Computed values

[GGA-PBEsol] MoGeSi (P4/mmm), +0.75% biaxial strain in the (001) plane: out-of-plane strain normal to (001) = -0.308 %
[GGA-PBE] Ba4HfO6 (R-3c), +1% biaxial strain in the (0001) plane, other dimensions held: mean distance to the closest neighbouring atom = 2.376 Å, shortest O–neighbor distance in the first coordination shell = 2.137 Å, longest O bond length in the first coordination shell = 2.137 Å
[Stillinger-Weber (force field)] ordered Cd0.5Hg0.5S0.5Se0.5 (No. 156), -1% biaxial strain in the (0001) plane (remark: without LO-TO splitting): maximum zone-center phonon frequency (no LO-TO splitting) = 348 1/cm
[PET-OMAD-S (machine-learned potential)] ordered Hf0.5Ti0.5GeSi (No. 22), +2.4% biaxial strain in the (001) plane: energy relative to the unstrained structure = 13.21 meV/atom, average of the two in-plane principal stresses (tension taken as positive) = 5.384 GPa
[rev-vdW-DF2] ordered Cd0.5Zn0.5S (No. 187): density ρ = 3.886 g/cm^3, mean distance to the closest neighbouring atom = 2.367 Å, a-axis length = 4.038 Å, c lattice constant = 14.64 Å, mean bond length between the Cd site and its 3 nearest neighbours = 2.402 Å
[GGA-PBE] ordered Mg0.5Zn0.5O (No. 156), P3m1 order with 50% unlike pairs: energy relative to the P3m1 ordering with 33% unlike pairs = -2.752 meV/atom
[DFT-LDA] Sn3C (No. 156): theoretical band gap = 0.00 eV
[MACE-MPA-0+D3(BJ) (machine-learned potential)] ordered InGa0.5Al0.5O3 (No. 8), +0.5% biaxial strain in the (100) plane: average volume per atom = 11.9 Å3/atom
[BLYP] ordered Hf0.5Zr0.5NbO4 (No. 25): theoretical band gap = 0.00 eV
[Stillinger-Weber (force field)] ordered CdS0.75Se0.25 (No. 25), +1.6% biaxial strain in the (001) plane (remark: without LO-TO splitting): maximum zone-center phonon frequency (no LO-TO splitting) = 373 1/cm
[revPBE] GeTiO3 (Pm-3m): formation energy = -1.84 eV/atom
[r2SCAN+D3(BJ)] chalcopyrite LiInS2 (I-42d): G_H = 17.63 GPa, aggregate Young's modulus Y (VRH) = 46.48 GPa, elastic stiffness coefficient c11 = 53.03 GPa, elastic stiffness coefficient c12 = 33.56 GPa, elastic stiffness coefficient c13 = 38.25 GPa
[GGA-PBE] antiperovskite Cr3GaN, -2.4% biaxial strain in the (001) plane: theoretical band gap = 0.00 eV
[rev-vdW-DF2] CoNbSe4 (No. 187): average volume per atom = 20.2 Å3/atom
[RPBE+D3] rock-salt rubidium fluoride, -1% biaxial strain in the (110) plane: energy relative to the unstrained structure = 0.887 meV/atom, average of the two in-plane principal stresses (tension taken as positive) = -0.401 GPa
[GW (G₀W₀@PBEsol)] hexagonal yttrium oxide (No. 164), +2% biaxial strain in the (11-20) plane: theoretical minimum direct band gap = 5.916 eV; vs measured: unstrained Y2O3 (Ia-3): band gap 5.6 eV (approximate value)
[DFT-LDA] BiMnS3 (C2/m), +2.25% biaxial strain in the (010) plane: electron band mass = 0.52 mₑ
[GGA-PBEsol] CsCl-type rubidium chloride, +2.4% uniaxial strain along [110]: energy relative to the unstrained structure = 1.143 meV/atom, σ_uniaxial (tensile > 0) = 0.560 GPa
[r²SCAN] Mn2Sb (dimanganese antimonide) (No. 129), spins alternating (110) planes: total magnetic moment per atom = 0.41 Bohr magnetons per atom; vs measured: Mn2Sb (P4/nmm): saturation moment per atom 0.627 μB (0 K, absolute saturation)
[MACE-MPA-0 (machine-learned potential)] HfZrO4 (I41/a): energy relative to the Pc phase = 41.76 meV/atom
[GGA-PBE] CaSn (Cmcm): a-axis length = 4.816 Å, cell length b = 11.61 Å, c lattice constant = 4.392 Å, density ρ = 4.296 g/cm^3, mean distance to the closest neighbouring atom = 3.107 Å, shortest Ca–neighbor distance in the first coordination shell = 3.260 Å; vs measured: a = 4.81, b = 11.54, c = 4.35 Å (base-centered orthorhombic Cmcm, single crystal, single-crystal X-ray diffraction, on the paper's own axes)
[r²SCAN] WMoN (No. 160), at 4.5 GPa: density of electronic states g(E) within roughly 0.2 eV on either side of the Fermi level = 0.520 states/eV per atom, mean Fermi speed = 4.047 10⁵ m/s
[rev-vdW-DF2] AlB3N4 (No. 25), at 6 GPa (remark: doubtful): m_h* (harmonic average over directions) = 1.121 mₑ
[rev-vdW-DF2] WTa3SSe7 (P3m1): density of electronic states g(E) within roughly 0.4 eV on either side of the Fermi level = 0.522 states/eV per atom